Formula & Space group & System & Functional & Remark & Volume [Å³ per atom] & experiment \\
\hline
CsF₄O₂OsRb & Cm & -3% biaxial strain in the (001) plane & PBEsol & - & 17.2 & - \\
AsF₆NaRb₂ & Fm3̄m & - & r2SCAN+D3(BJ)-ATM & - & 15.9 & - \\
silicon phosphide & R3̄m & - & BLYP+D3 & - & 22.0 & SiP (Cmc21): volume 20.64 Å³/atom (293 K, diffraction) \\
Pb₂SSnTe₂ & Cm & - & PET-OMat-S (machine-learned potential) & - & 31.8 & - \\
Te₂TlY & R3̄m & - & r2SCAN & - & 35.0 & - \\
CdLi₂Se₃SnTe & Cm & - & r2SCAN & - & 27.7 & - \\
MgHN & Ama2 & - & PBEsol+D3(BJ) & - & 9.3 & MgHN (P6/m): volume 11.87 Å³/atom (300 K, diffraction) \\
Sr3In4 & Immm & - & r2SCAN & - & 33.6 & - \\
Br₂Pb₂S & R3̄m & - & rVV10 & - & 31.9 & - \\
alpha-manganese(II) selenide & Fm3̄m & - & TPSS & not the ground state & 19.6 & volume 20.66 Å³/atom (diffraction) \\
GeMg₄Mn₄Si₃ & I4mm & - & PET-OMat-S (machine-learned potential) & not the ground state & 15.7 & - \\
NiS2 & Pnnm & - & r2SCAN & - & 14.9 & NiS2 (Pa-3): volume 15.24 Å³/atom (135 K, diffraction) \\